Simulation summary

Compound & Symmetry & System & experiment & Theory & Calculated minimum direct energy gap [eV] \\
\hline
WMoS3Se & P3m1 & -1.5% biaxial strain in the (0001) plane & - & HSE06@PBE & 2.048 \\
monoclinic ordered Ge0.5Si2.5N4 & Pm, no. 6 & +3% axial strain along [010] at fixed cross-section & - & HSE06@PBE & 5.269 \\
NaLuS2 & R-3m & +2.4% shear strain between [1-100] and [11-20] & - & r2SCAN meta-GGA & 3.568 \\
BaCaF4 & P4/mmm & +2% biaxial strain in the (001) plane & - & PW91 & 6.476 \\
rhombohedral K2Li2AsBr & R3m, no. 160 & at p = 2 GPa & - & r2SCAN meta-GGA & 0.704 \\
tetragonal CdSO4 & I-4, no. 82 & - & - & DFT (PBEsol) & 4.106 \\
orthorhombic BaF2 & - & - & BaF2 (Fm-3m): smallest direct gap = 11.0 eV (far-UV reflectance) & DFT-LDA & 6.567 \\
BeMgO2 & P3m1 & - & - & HSE06@PBE & 6.122 \\